DFT results

Task: estimate the r2SCAN result for HgZn$_{2}$Si$_{3}$As$_{6}$ (No. 24).
Answer: electronic contribution to the dielectric constant from r2SCAN 12.30

Q: What does r2SCAN give for ordered Ge$_{0.5}$Si$_{0.5}$O$_{2}$ (No. 152)?
A: The electronic contribution to the dielectric constant from r2SCAN is 2.63.

Q: What does r2SCAN give for HfSn$_{3}$O$_{8}$ (No. 65)?
A: The electronic contribution to the dielectric constant from r2SCAN is 4.14.

Q: What does r2SCAN give for Ag$_{3}$TaTe$_{4}$ (No. 215)?
A: The electronic contribution to the dielectric constant from r2SCAN is 6.36.

Task: estimate the r2SCAN result for zinc metavanadate (No. 64).
Answer: electronic contribution to the dielectric constant from r2SCAN 5.01

Task: estimate the r2SCAN result for Si$_{4}$B$_{4}$O$_{7}$N$_{4}$H$_{2}$ (No. 5).
Answer: electronic contribution to the dielectric constant from r2SCAN 2.65

Task: estimate the r2SCAN result for silicon(II) chloride (No. 62).
Answer: electronic contribution to the dielectric constant from r2SCAN 3.23

Q: What does r2SCAN give for Be$_{2}$GaGeSiN$_{5}$ (No. 21)?
A: The electronic contribution to the dielectric constant from r2SCAN is 4.75.

Task: estimate the r2SCAN result for ZnBe$_{4}$Se$_{5}$ (No. 5).
Answer: electronic contribution to the dielectric constant from r2SCAN 5.75

Task: estimate the r2SCAN result for sodium lanthanum titanate (No. 12).
Answer: electronic contribution to the dielectric constant from r2SCAN 5.67

Task: estimate the r2SCAN result for 2H-moly disulfide.
Answer: electronic contribution to the dielectric constant from r2SCAN 11.74
When it is measured, the electronic permittivity is 6.2 (single crystal, along c, oscillator fit to polarized infrared reflectance).

Q: What does r2SCAN give for Ru$_{3}$SeS$_{5}$ (No. 19)?
A: The electronic contribution to the dielectric constant from r2SCAN is 14.81.

Q: What does r2SCAN give for Bi2SiO4(SO4) (I-4)?
A: The electronic contribution to the dielectric constant from r2SCAN is 4.61.

Q: What does r2SCAN give for Mo$_{4}$SiSe$_{8}$ (No. 216)?
A: The electronic contribution to the dielectric constant from r2SCAN is 11.74.

Q: What does r2SCAN give for Be$_{2}$Sn$_{3}$Se$_{3}$S$_{3}$Cl$_{4}$ (No. 2)?
A: The electronic contribution to the dielectric constant from r2SCAN is 4.19.

Q: What does r2SCAN give for ordered In0.25Ga0.25Al0.5Sb (I-42m, tetragonal)?
A: The electronic contribution to the dielectric constant from r2SCAN is 12.34.

Q: What does r2SCAN give for CdSiSb$_{2}$ (No. 122)?
A: The electronic contribution to the dielectric constant from r2SCAN is 14.82.

Task: estimate the r2SCAN result for OsIrSiP$_{7}$ (No. 4).
Answer: electronic contribution to the dielectric constant from r2SCAN 14.91

Q: What does r2SCAN give for WSb$_{2}$O$_{6}$ (No. 14)?
A: The electronic contribution to the dielectric constant from r2SCAN is 5.41.

Task: estimate the r2SCAN result for Zn$_{15}$GeTe$_{16}$ (No. 217).
Answer: electronic contribution to the dielectric constant from r2SCAN 8.27

Q: What does r2SCAN give for Cs4Li4Cu2Ga2Se5S3 (P1)?
A: The electronic contribution to the dielectric constant from r2SCAN is 4.52.

Q: What does r2SCAN give for Li2BaMg2SiTe2 (R-3m)?
A: The electronic contribution to the dielectric constant from r2SCAN is 7.94.

Q: What does r2SCAN give for ordered MgSe$_{0.5}$S$_{0.5}$ (No. 59)?
A: The electronic contribution to the dielectric constant from r2SCAN is 5.38.

Task: estimate the r2SCAN result for AgZn$_{7}$Al$_{7}$GeP$_{8}$S$_{8}$ (No. 160).
Answer: electronic contribution to the dielectric constant from r2SCAN 6.70